Computed values

1. rock-salt MgS (Fm-3m): rev-vdW-DF2 orientation-averaged shear modulus G 54.9 GPa, polycrystalline elastic modulus E 133 GPa, ν (polycrystalline) 0.210, elastic tensor component C11 148 GPa, elastic tensor component C12 40.4 GPa, elastic tensor component C13 40.4 GPa
2. monoclinic YCl3 (C2/m): PBE lattice constant a 6.988 Å, b-axis length 12.094 Å, length of lattice vector c 7.195 Å, beta 108.30 degrees [expt.: a = 6.92, b = 11.94, c = 6.44 Å (diffraction, on the paper's own axes)]
3. rutile-type IrO2: rev-vdW-DF2 heat of formation -0.94 eV atom⁻¹ [expt.: formation enthalpy -250 kJ/mol, or -0.86 eV/atom]
4. K2O2 (Cmce): RPBE lattice constant a 6.988 Å, b-axis length 7.258 Å, length of lattice vector c 6.706 Å [expt.: a = 6.736, b = 7.001, c = 6.479 Å (diffraction, on the paper's own axes)]
5. monoclinic InCsTe2 (C2/c): HSE06 computed Eg (direct) 2.25 eV
6. monoclinic Pr2Te4O11 (C2/c): MS2 heat of formation -1.89 eV atom⁻¹
7. defect chalcopyrite Ga2ZnS4: LAK heat of formation -0.97 eV atom⁻¹
8. Na2CdSnS4 (C2): r²SCAN0 computed band gap Eg 4.04 eV
9. CsTi3Bi5 (P6/mmm): rVV10 bulk modulus B 31 GPa
10. Ge: B3LYP volume per atom 24.0 Å³ per atom [expt.: volume 22.63 Å³/atom (diffraction)]
11. Sr3Cu2Sc2O5S2 (I4/mmm): r²SCAN computed band gap Eg 2.24 eV [expt.: optical gap 3.1 eV (at an unstated temperature)]
12. alpha-Mg3Bi2 (P-3m1): optB86b-vdW volume per atom 28.0 Å³ per atom
13. alpha-AgGaO2 (R-3m): SCAN volume per atom 11.9 Å³ per atom [expt.: AgGaO2 (Pna21): volume 13.59 Å³/atom (293 K, diffraction)]
14. hexagonal Pt2B (P63/mmc): vdW-DF2 magnetic moment 0.00 Bohr magnetons per atom
15. Cs2MgSn3Se8 (P212121): vdW-DF3-opt2 heat of formation -0.74 eV atom⁻¹
16. orthorhombic ZnErCsTe3 (Cmcm): BLYP lattice constant a 4.541 Å, b-axis length 17.811 Å, length of lattice vector c 11.989 Å [expt.: a = 4.36, b = 16.706, c = 11.534 Å (153 K, diffraction, on the paper's own axes)]
17. Heusler Co2FeGe (Fm-3m): rVV10 heat of formation -0.10 eV atom⁻¹ [expt.: formation enthalpy -46 kJ/mol (give or take 0.022, at 298 K, by direct synthesis calorimetry)]
18. cubic Mg2Si: PET-OMat, harmonic, on a structure that the potential relaxed and DFT didn't (remark: without LO-TO splitting) ω_max(Γ) 276 1/cm [expt.: highest zone-centre phonon 267 cm⁻¹ (at 300 K)]
19. cotunnite (PbCl2): PBE heat of formation -1.19 eV atom⁻¹ [expt.: formation enthalpy -359.4 kJ/mol (C23, 298.15 K)]
20. α-W2LuKO8: r²SCAN highest Γ phonon frequency (with NAC) 944 1/cm
21. SrCu2O2 (I41/amd), on the r2SCAN structure: B3LYP computed band gap Eg 3.69 eV [expt.: band gap 3.2 eV (p-type)]
22. InI (Cmcm): r²SCAN heat of formation -0.55 eV atom⁻¹ [expt.: formation enthalpy -27.8 kcal/mol (298 K)]
23. monoclinic WCa3O6 (P21/c): revTPSS volume per atom 12.9 Å³ per atom [expt.: volume 12.91 Å³/atom (diffraction)]
24. orthorhombic Sr2V3O18Se5 (Pnma): r²SCAN+rVV10 volume per atom 14.1 Å³ per atom [expt.: volume 14.57 Å³/atom (293 K, diffraction)]